Computed values

wurtzite AlN (P6_3mc, hexagonal), -0.8% biaxial strain in the (10-10) plane by LDA => calculated energy gap 4.6 eV [experiment: unstrained AlN (wurtzite, P63mc): band gap 6.2 eV (300 K, direct)]
B1 Ga1 In2 Sb4 (Pm, monoclinic) by r2SCAN => density of states within about 0.2 eV of the Fermi energy 0.077 states/eV per atom
Sc2Fe3Si (P63/mmc) by PBE => E_f -0.5 eV per atom
ordered Sn0.5Ge0.5O2, 2D form by PBE => mean in-plane stiffness (2D Young's modulus) 132.1 N/m
ordered PtCoSi0.5Ge1.5 (Pm, monoclinic) by r2SCAN => atomic volume 14 Å³/atom
Pt3 Se2 Te4 (C2/m, monoclinic), C2/m order with 44% unlike pairs by r²SCAN+D3(BJ) => E_f -0.4 eV per atom
Fe3 Ni3 O8 (Imm2, orthorhombic) by MACE-MPA-0 (machine-learned potential) => B0 154 GPa
Bi1 Cl1 Mn1 S2 (C2/m, monoclinic), +3% biaxial strain in the (001) plane by PBEsol => atomic volume 22 Å³/atom [experiment: unstrained Bi1 Cl1 Mn1 S2 (Pnma): volume 22.68 Å³/atom (diffraction)]
15R-SiC by PBEsol => static dielectric constant ε0 11 [experiment: static permittivity 9.66 (15R, in the basal plane, 300 K)]
ordered Sn0.25Si0.75O2 (Cmmm, orthorhombic), +3.38% shear strain between [010] and [001] by PBEsol => me* 0.35 mₑ
Nb1 O4 Y1 (Cmmm, orthorhombic) by LDA => calculated Eg^dir 2.313 eV [experiment: Nb1 O4 Y1 (C2/c): optical gap 4.1 eV (absorbance spectrum)]
Mo3 Re1 S8 (P-6m2, hexagonal) by GFN1-xTB (tight binding) (remark: doubtful: it relaxed to a cell whose proportions differ from the given one's by over 8%) => atomic volume 18 Å³/atom